Task: estimate the r2SCAN result for Bi2Sr3 (P-3m1).
Answer: volume 40.9 Å³/atom

Task: estimate the rVV10 result for InSb2Se (R3m).
Answer: volume 30.3 Å³/atom

Task: estimate the r2SCAN result for AlRu4Ta3 (P4/mmm).
Answer: volume 15.2 Å³/atom

Task: estimate the r2SCAN+D3(BJ) result for CuC4N2H4Cl2 (C2/m).
Answer: volume 11.3 Å³/atom
In the lab, it shows a volume of 11.75 Å³/atom (295 K, diffraction).

Q: What does PBEsol give for TiNb2Ge2 (P4/mbm)?
A: The volume is 16.1 Å³/atom.

Q: What does PET-MAD-S 1.6 (machine-learned potential) give for CdSnS2 (P63mc)?
A: The volume is 26.5 Å³/atom.

Q: What does MACE-MPA-0 (machine-learned potential) give for Ba2C2Cl (C2/c)?
A: The volume is 26.5 Å³/atom.

Task: estimate the PBEsol result for SrCuGa6 (P4/mmm).
Answer: volume 18.6 Å³/atom

Q: What does SevenNet-0+D3(BJ) (machine-learned potential) give for Sb2S2Te (R3m)?
A: The volume is 26.3 Å³/atom.

Task: estimate the PBEsol result for ZnAl2O4 (Cmcm).
Answer: volume 8.7 Å³/atom
Experiment gives ZnAl2O4 (Fd-3m) a volume of 9.44 Å³/atom (diffraction).

Q: What does PBEsol give for Ag2Nb3 (Fmmm)?
A: The volume is 17.2 Å³/atom.

Task: estimate the PBEsol result for TaCu2LiSeS3 (Cm).
Answer: volume 22.7 Å³/atom

Q: What does r2SCAN+rVV10 give for GaPtZrLi (F-43m)?
A: The volume is 15.6 Å³/atom.

Q: What does r2SCAN+D3(BJ)-ATM give for TcSrO3 (C2/m)?
A: The volume is 14.9 Å³/atom.

Task: estimate the PET-OMat-S (machine-learned potential) result for WCr8 (I4/mmm).
Answer: volume 12.1 Å³/atom

Task: estimate the r2SCAN result for CuRb5Sb2 (R-3m).
Answer: volume 40.1 Å³/atom

Q: What does PBEsol give for Ti2NiFeO6 (R3)?
A: The volume is 10.0 Å³/atom.

Task: estimate the PET-MAD-S 1.6 (machine-learned potential) result for ordered SnPbSe0.5Te1.5 (Cm).
Answer: volume 32.6 Å³/atom

Q: What does PBEsol give for RhPdCr6 (Pm-3)?
A: The volume is 12.1 Å³/atom.

Q: What does r2SCAN+rVV10 give for Mo2TiSe3Te3 (Cm)?
A: The volume is 23.9 Å³/atom.

Task: estimate the PBEsol result for LaCaSr2Te4 (P2/m).
Answer: volume 33.7 Å³/atom

Task: estimate the PET-OMAD-S (machine-learned potential) result for Sn5Se5S (C2/m).
Answer: volume 26.0 Å³/atom

Task: estimate the r2SCAN+SOC result for CdZnPtPd3 (I4/mmm).
Answer: volume 15.3 Å³/atom

Task: estimate the MACE-MPA-0 (machine-learned potential) result for Cu2Ac2O2SeS (Imma).
Answer: volume 19.4 Å³/atom